Al4SnGeTe2 [I-4, no. 82], +1.2% strain applied along the [110] axis by MACE-MPA-0 (machine-learned potential) → cell volume per atom 29.1 Å^3/atom
SnGe4Si [P3m1] by PBEsol → cell volume per atom 24.2 Å^3/atom
rock-salt LaS [Fm-3m] by r²SCAN → cell volume per atom 25.5 Å^3/atom [experiment: volume 25.08 Å³/atom (diffraction)]
PbSnMg2Se4 [R3m, no. 160] by PBEsol → cell volume per atom 23.9 Å^3/atom
TaMoW2Co8 [P3m1, no. 156] by HISS+SOC → cell volume per atom 11.7 Å^3/atom
LiNi2As2 [I4/mmm, no. 139] by LDA → cell volume per atom 14.8 Å^3/atom
MgPb3S3Se [R3m, no. 160], (0001) biaxial strain, ε = +4.5% by PBEsol → cell volume per atom 25.3 Å^3/atom
IrCu3 [C2/m, no. 12] by r²SCAN → cell volume per atom 12.4 Å^3/atom